We ran DFT (LDA) on Al2NP [P3m1] ((0001) biaxial strain, ε = +1%) and found that its volume is 14.9 Å3/atom. When Ni2Cu5 [R-3m] (-1.2% biaxial strain in the (0001) plane) is calculated with DFT (LDA), the volume is 10.5 Å3/atom. When CoSnO3 [R-3] is calculated with PET-OMat-S (machine-learned potential) (remark: not the ground state), the volume is 11.8 Å3/atom. We ran Stillinger-Weber (force field) on ordered Cd0.875Hg0.125S [Cm] and found that its volume is 24.9 Å3/atom. We ran DFT-PBEsol on MgZnAsF [P-6m2] and found that its volume is 18.6 Å3/atom. We ran PET-MAD-S 1.6 (machine-learned potential) on rock-salt VC [Fm-3m] and found that its volume is 8.9 Å3/atom. In the lab, it shows a volume of 9.14 Å³/atom (diffraction). When AlB5N6 [Cm] (at 4 GPa) is calculated with PET-OMAD-S (machine-learned potential), the volume is 6.5 Å3/atom. We ran DFT-PBEsol on In5GaPAs5 [P3m1] (-0.75% biaxial strain in the (0001) plane) and found that its volume is 26.6 Å3/atom.